formula & space group & system & functional & remark & result & observed \\
\hline
monoclinic Ge₄SeTe₃ & Pm, no. 6 & uniaxial strain ε = -1.6% along [100] & r2SCAN+rVV10 & - & longest distance from Te to its first shell of neighbours 3.313 Å; mean transverse strain 0.334 % & - \\
C14H16N2O6 & P-1 & at 4 GPa & rVV10 & doubtful & mean electron mass 3.09 electron masses & - \\
rhombohedral AlSBr & R3m, no. 160 & - & evGW0@PBEsol & - & theoretical smallest direct gap 4.778 eV & - \\
rhombohedral Pb₄GeS₂Se₃ & R3̄m, no. 166 & -0.5% equibiaxial strain in (112̄0) & r2SCAN meta-GGA & - & volume 27 Å³ per atom & - \\
hexagonal PrNi₅ & P6/mmm, no. 191 & +1.6% equibiaxial strain in (0001) & MGGAC & - & theoretical band gap 0.0 eV & unstrained PrNi5 (hexagonal, P6/mmm): band gap 0 eV (a metal, no gap) \\
cubic UGa₃ & Pm3̄m, no. 221 & - & r2SCAN meta-GGA & - & energy of formation -0.4 eV per atom & formation enthalpy -102 kJ/mol (Cu3Au type, 298 K, dynamic differential calorimetry) \\
trigonal SnPt₂SSe₅ & P3m1, no. 156 & - & mBEEF & doubtful: it includes the strain energy of another functional's geometry & energy of formation -0.3 eV per atom & - \\
monoclinic SnSeTe & P2₁/m, no. 11 & - & r2SCAN+D3(BJ) & - & mean distance from the Sn site to its 6 nearest neighbours 2.948 Å & - \\
tetragonal SrMoO₄ (strontium molybdate) & I4₁/amd, no. 141 & - & HSE06 hybrid DFT & - & lattice constant a 7.698 Å; lattice constant c 6.846 Å; density 4.053 g/cm³; mean distance to the nearest neighbour 1.888 Å & SrMoO4 (scheelite, I41/a): density 4.662 g/cm³ \\
ZnHgSeTe & P3m1 & - & BEEF-vdW & - & volume 31 Å³ per atom & - \\
cubic VPt & Pm3̄m, no. 221 & - & GAM & - & density of states within about 0.2 eV of the Fermi level 1.487 states/eV per atom; mean Fermi velocity 2.711 10⁵ m/s; spin polarisation near the Fermi level 49.48 %; largest spin moment on one atom 2.057 μB & - \\
rhombohedral CsRbBr₂I₄ & R3̄m, no. 166 & - & DFT-LDA & without LO-TO splitting & top optical phonon 170 cm⁻¹ & - \\
tetragonal YNbO4 & I41/a & - & GGA-PBEsol & - & volume 12 Å³ per atom & YNbO4 (C2/c): volume 12.22 Å³/atom (diffraction) \\
trigonal NaCrS₂ (sodium chromium disulfide) & P3̄m1, no. 164 & - & HSE06 hybrid DFT & - & elastic constant C44 29.86 GPa; largest spin moment on one atom 3.000 μB; Poisson's ratio (Hill average) 0.240; longitudinal speed of sound in a polycrystal 6.090 km/s; transverse speed of sound in a polycrystal 3.561 km/s; elastic Debye temperature 448.6 K & NaCrS2 (O3-type layered, rhombohedral, R-3m): ordered moment 3 μB (for Cr, quoted experimental value) \\
HfAu2 & I4/mmm & at 9 GPa & WC & - & density of states within about 0.2 eV of the Fermi level 0.459 states/eV per atom; mean Fermi velocity 2.950 10⁵ m/s & - \\
monoclinic C₅FeO₅ & C2/c, no. 15 & - & DD-PBE0 & - & theoretical smallest direct gap 6.934 eV & - \\